[MS-B86bl] ordered ScTa0.5Nb0.5O4 (C2, #5): computed widest gap near the Fermi level = 3.717 eV, computed gap between filled and empty levels = 3.717 eV
[HISS] Ge2SnF8, neutral tin-on-germanium antisite in a sheet, 33-atom cell: computed widest gap near the Fermi level = 5.569 eV, computed gap between filled and empty levels = 5.569 eV
[DFT (PBEsol)] Zn3Se2Te (Imm2, #44), arsenic atom occupying a selenium lattice site, 1 in 10: computed widest gap near the Fermi level = 1.003 eV, computed gap between filled and empty levels = 0.000 eV
[DFT-LDA] SnSSe (P6_3mc, #186): computed widest gap near the Fermi level = 0.621 eV, computed gap between filled and empty levels = 0.621 eV; vs measured: SnSSe (alloy, P-3m1): band gap = 1.59 eV (nanostructure, diffuse reflectance)